* beta-cuprous chloride: GFN1-xTB (tight binding) calculated E$_g$ (direct) 1.786 eV [experiment: CuCl (F-43m): band gap 3.3 eV (approximate)]
* tetragonal PbTiO3 (space group P4mm): PBEsol calculated E$_g$ (direct) 2.359 eV
* ordered Ge$_{0.5}$Si$_{2.5}$N$_4$ (space group Pm), +4.5% shear strain between [010] and [001]: HSE06@PBE calculated E$_g$ (direct) 5.777 eV
* bismuth(III) telluride (Bi$_2$Te$_3$), 2D sheet: PBE+D3(BJ) calculated E$_g$ (direct) 1.342 eV
* La$_3$GeI$_5$ (space group P$\bar{1}$): HSE06@PBE calculated E$_g$ (direct) 0.923 eV
* AlN (space group F-43m): PBE calculated E$_g$ (direct) 4.000 eV [experiment: AlN (F-43m): smallest direct gap 5.93 eV (film, spectroscopic ellipsometry)]
* cotunnite-type ZrO2 (space group Pnma): optB88-vdW calculated E$_g$ (direct) 3.012 eV [experiment: ZrO2 (monoclinic, P21/c): smallest direct gap 5.3 eV (electron energy loss spectroscopy)]
* SrBiTe$_2$F, 2D sheet: HSE06@PBE calculated E$_g$ (direct) 0.928 eV
* wurtzite aluminum antimonide, -0.5% biaxial strain in the (0001) plane: HSE06@PBE calculated E$_g$ (direct) 1.573 eV [experiment: unstrained AlSb (zincblende, F-43m): smallest direct gap 2.4 eV]
* gallium(III) phosphide (GaP) (space group F$\bar{4}$3m), on the lattice of GaAs: RPBE+D4 calculated E$_g$ (direct) 1.192 eV [experiment: unstrained GaP (zincblende, F-43m): smallest direct gap 2.8 eV (0 K)]
* ordered Cd$_{0.75}$Zn$_{0.25}$S (space group P3m1), +2.4% biaxial strain in the (0001) plane: PBE calculated E$_g$ (direct) 1.399 eV
* zinc metasilicate (ZnSiO$_3$) (space group R32): LDA calculated E$_g$ (direct) 3.372 eV
* Cu2TaNbS6 (space group Pmc21), +1.6% uniaxial strain along [010]: PBEsol calculated E$_g$ (direct) 0.273 eV
* pyrite-type CdS$_2$ (space group Pa$\bar{3}$), +3% uniaxial strain along [111], other dimensions held: r2SCAN calculated E$_g$ (direct) 1.720 eV
* NaCl-type sodium bromide: r2SCAN calculated E$_g$ (direct) 4.982 eV [experiment: band gap 7.5 eV (rock-salt, approximate)]
* Sb4S3SeTe2, sheet: LDA calculated E$_g$ (direct) 0.943 eV